Calculated properties

| formula | symmetry | case | method | result | experimental value |
|---|---|---|---|---|---|
| MgSnBi2 | I-42d | at 1.5 GPa | DFT (r2SCAN) | lattice constant a 6.638 Å; lattice constant c 13.13 Å; density 6.438 g/cm³; mean distance to the nearest neighbour 2.852 Å; shortest distance from Mg to its first shell of neighbours 2.839 Å; longest distance from Mg to its first shell of neighbours 2.839 Å | - |
| YMn3Ga9 | C2/m | - | DFT (PBEsol) | lattice constant a 5.085 Å; lattice constant b 12.48 Å; lattice constant c 6.621 Å; density 7.486 g/cm³; mean distance to the nearest neighbour 2.554 Å; β of the conventional cell 111.5 ° | - |
| CoB | Pnma | - | DFT (r2SCAN) | lattice constant a 5.116 Å; lattice constant b 3.044 Å; lattice constant c 3.886 Å; density 7.654 g/cm³; mean distance to the nearest neighbour 1.951 Å; shortest distance from B to its first shell of neighbours 1.837 Å | a = 5.247, b = 3.045, c = 3.954 Å (Guinier powder XRD, on the paper's own axes), density 7.25 g/cm³ (291 K) |
| Ge2TeSe | P4/mmm | under uniaxial strain of -0.5% in the [110] direction | r2SCAN+rVV10 | lattice constant a 4.077 Å; lattice constant c 5.782 Å; density 6.080 g/cm³; mean distance to the nearest neighbour 2.876 Å; shortest distance from Te to its first shell of neighbours 2.876 Å; longest distance from Te to its first shell of neighbours 2.891 Å | - |
| Ti5Pt | Cmmm | - | DFT (r2SCAN) | lattice constant a 4.363 Å; lattice constant b 13.77 Å; lattice constant c 3.281 Å; density 7.322 g/cm³; mean distance to the nearest neighbour 2.728 Å; shortest distance from Ti to its first shell of neighbours 2.717 Å | - |
| HfWO5 | Pm | +1% biaxial strain in the (001) plane | DFT (r2SCAN) | lattice constant a 6.469 Å; lattice constant b 3.813 Å; lattice constant c 7.375 Å; density 8.079 g/cm³; mean distance to the nearest neighbour 1.898 Å; shortest distance from Hf to its first shell of neighbours 1.952 Å | - |
| Au3Ag2Zn | Cmmm | -0.5% uniaxial strain along [100] | DFT (r2SCAN) | lattice constant a 4.106 Å; lattice constant b 12.45 Å; lattice constant c 7.915 Å; density 14.31 g/cm³; mean distance to the nearest neighbour 2.804 Å; shortest distance from Ag to its first shell of neighbours 2.807 Å | - |
| Pb2CdSSe2 | I4mm | +0.8% biaxial strain parallel to (001) | DFT (r2SCAN) | lattice constant a 4.281 Å; lattice constant c 17.64 Å; density 7.365 g/cm³; mean distance to the nearest neighbour 2.783 Å; shortest distance from Pb to its first shell of neighbours 2.868 Å; longest distance from Pb to its first shell of neighbours 3.260 Å | - |